First-principles data

Task: estimate the GW (G₀W₀@LDA) result for rutile MgF₂ (rutile-type starting structure).
Answer: computed bandgap energy 12.15 eV
As measured, MgF2 (P42/mnm) has an optical gap of 11.8 eV (single crystal, approximate one-photon absorption edge).

Task: estimate the PBE+D3(BJ) result for VSSe [#164].
Answer: computed bandgap energy 0.00 eV

Q: What does r2SCAN give for SrCaHfAlO₆ [#216]?
A: The computed bandgap energy is 0.00 eV.

Task: estimate the HSEsol result for CuGaSTe [I212121].
Answer: computed bandgap energy 1.10 eV

Q: What does HSE06 give for Ga₃AlN₄ [#156]?
A: The computed bandgap energy is 3.63 eV.
As measured, Al0.25Ga0.75N (alloy, amorphous) has an optical gap of 4.1 eV (film, from transmission cutoff near 300 nm, UV-visible transmission).

Task: estimate the PBEsol result for Sr₃Zr₃In₂N₂ [#115] (+2.4% biaxial strain in (001), no Poisson relaxation).
Answer: computed bandgap energy 0.00 eV

Task: estimate the PW91 result for ZrMoCS [#187].
Answer: computed bandgap energy 0.00 eV

Q: What does GW (G₀W₀@PBE) give for fluoroperovskite CsCaF₃ (under +3.38% shear between [110] and [001])?
A: The computed bandgap energy is 10.47 eV.

Task: estimate the HSE06 result for Ba₄Ti₂PtO₁₀ [#64] (uniaxial [010] strain of +3%, laterally clamped).
Answer: computed bandgap energy 3.67 eV

Q: What does rev-vdW-DF2 give for Sb4PI [P4mm]?
A: The computed bandgap energy is 0.00 eV.

Q: What does HSE06 give for CuAu-ordered GaAlN₂ [#115] (-1% strain applied along the [001] axis)?
A: The computed bandgap energy is 4.17 eV.

Q: What does AM05 give for Hg₂ZnSTe₂ [#156] (in the Cd₂ZnSTe₂ lattice)?
A: The computed bandgap energy is 0.00 eV.

Q: What does B3PW91 give for WMoSTe₃ [#156] (+1.2% strain applied along the [11̄00] axis) (remark: doubtful: the step to a band edge, which was taken from another method's bands, may not hold here)?
A: The computed bandgap energy is 0.92 eV.

Task: estimate the PBE+D3(BJ) result for WTaSeTe₃ [#6].
Answer: computed bandgap energy 0.00 eV

Task: estimate the PBEsol result for Ga₂AlP₃ [#119] (+1.5% biaxial strain in (001), no Poisson relaxation).
Answer: computed bandgap energy 1.45 eV

Task: estimate the PBEsol result for Hf₂TiGeO₈ [#3].
Answer: computed bandgap energy 3.07 eV

Task: estimate the LDA result for Cd2ZnS3 [I-4m2] (+1% uniaxial strain along [100]).
Answer: computed bandgap energy 0.99 eV

Task: estimate the HSE06 result for a 2D form of ScTe₃.
Answer: computed bandgap energy 0.00 eV

Q: What does r2SCAN give for rock-salt InN [Fm-3m] (on the lattice of ZrN)?
A: The computed bandgap energy is 0.79 eV.
Experimentally, unstrained InN (P63mc) has a band gap of 0.7 eV (photoluminescence).

Q: What does mBJ give for KLi₂AuO₂ [#107] (+1% strain applied along the [110] axis)?
A: The computed bandgap energy is 3.99 eV.

Q: What does LDA give for IrRhNiAl₃ [#156]?
A: The computed bandgap energy is 0.00 eV.

Q: What does LDA give for WNb₂CrN₄ [#164] (remark: not the ground state)?
A: The computed bandgap energy is 0.00 eV.

Task: estimate the HSE06 result for wurtzite GeC [P63mc].
Answer: computed bandgap energy 3.23 eV

Task: estimate the GW (G₀W₀@PBE) result for Ca₂AsCl [#156].
Answer: computed bandgap energy 2.56 eV

Q: What does PBEsol give for GeSi₇ [#8] ((001)-plane biaxial strain: +3.6%)?
A: The computed bandgap energy is 0.00 eV.

Q: What does HSE03 give for SnO₂ [#137]?
A: The computed bandgap energy is 2.33 eV.
In the lab, SnO2 (P42/mnm) shows a band gap of 3.7 eV (n-type).

Q: What does HSE06 give for Mg2Si [Fm-3m]?
A: The computed bandgap energy is 0.58 eV.
Measurements on Mg2Si (Fm-3m) find a band gap of 0.77 eV (extrapolated to 0 K).

Task: estimate the HSE06 result for ScAl₂N₃ [#156].
Answer: computed bandgap energy 4.18 eV

Task: estimate the HSE06@PBE result for β-Si₃N₄ (uniaxial [0001] strain of +2.4%, laterally clamped).
Answer: computed bandgap energy 5.22 eV
As measured, unstrained Si3N4 (amorphous) has a band gap of 5.0 eV (298 K).

Q: What does GW (G₀W₀@PBE) give for CPb₂O₆ [#5]?
A: The computed bandgap energy is 0.62 eV.

Task: estimate the r2SCAN+rVV10 result for BaSr₂Sn₃O₉ [#123].
Answer: computed bandgap energy 1.90 eV

Q: What does TPSS give for ZnSiN₂ [#156]?
A: The computed bandgap energy is 0.75 eV.